First-principles data

Formula & Space group & System & measured & Theory & Remark & Enthalpy of formation [eV/atom] \\
\hline
TiVNi$_2$Si$_2$Ge$_2$ & Fmmm & - & - & AM05 & doubtful: it includes the strain energy of another functional's geometry & -0.4 \\
LaSiO$_3$F & P-62m & - & - & r²SCAN & - & -3.4 \\
TiHf2S6 & P-31m & sheet, 1 layer & - & LDA & doubtful: it includes the strain energy of another functional's geometry & -1.6 \\
AuCoS$_2$ & R-3m & - & - & r²SCAN & - & -0.5 \\
Ba2Mg4Te5S & C2 & - & - & PET-OMat-S (machine-learned potential) & - & -1.2 \\
Ca$_3$Mg$_2$Ga$_4$ & C2/m & - & - & BEEF-vdW & doubtful: it includes the strain energy of another functional's geometry & -0.4 \\
PbZn$_2$CdSSe$_3$ & Pmm2 & - & - & HSE06 & - & -0.7 \\
C15 TiCo$_2$ & Fd-3m & - & - & r2SCAN-L & doubtful: it includes the strain energy of another functional's geometry & -0.3 \\
NbW$_3$ & Fm-3m & - & - & PBEsol & - & -0.1 \\
SnGe6S5Te2 & Imm2 & - & - & PBEsol & - & -0.2 \\
Cd4HgS4Se & Cm & - & - & SOGGA & doubtful: it includes the strain energy of another functional's geometry & -0.5 \\
La4Cd2Zn2Sb3PO4 & Fmm2 & - & - & r²SCAN & doubtful: it includes the strain energy of another functional's geometry & -2.0 \\
Zr$_4$Fe$_2$As$_3$ & Amm2 & - & - & LDA & doubtful: it includes the strain energy of another functional's geometry & -0.8 \\
Ti$_2$SnPtSe$_8$ & C2/m & - & - & rVV10 & - & -0.6 \\
RuRhCo2Ni & Cm & - & - & PBEsol & - & 0.1 \\
Ru$_4$PdSi$_5$ & P4/mmm & - & - & r²SCAN & - & -0.5 \\
pyrite IrS$_2$ & - & - & IrS2 (Pnma): formation enthalpy -140 kJ/mol, or -0.48 eV/atom (298 K, thermochemical tables) & revTPSS & doubtful: it includes the strain energy of another functional's geometry & -0.2 \\
Sc$_2$SbSe & Pnma & - & - & r²SCAN & - & -1.5 \\
Nb$_2$MnPd & P4/mmm & - & - & LDA & doubtful: it includes the strain energy of another functional's geometry & -0.2 \\
RhPt$_2$Cu$_2$Ni$_3$ & C2/m & - & - & PBEsol & - & 0.0 \\
Hf$_8$B$_5$C$_3$ & I4/mmm & - & - & PBEsol & - & -0.6 \\
Hf5Si4 & P63/mcm & - & - & SevenNet-0 (machine-learned potential) & - & -0.7 \\
Hf$_4$Zn$_2$In$_5$ & P2/m & - & - & r2SCAN+SOC & - & -0.3 \\
Ba$_8$S$_7$O & P-3m1 & - & - & HSE06 & - & -2.2 \\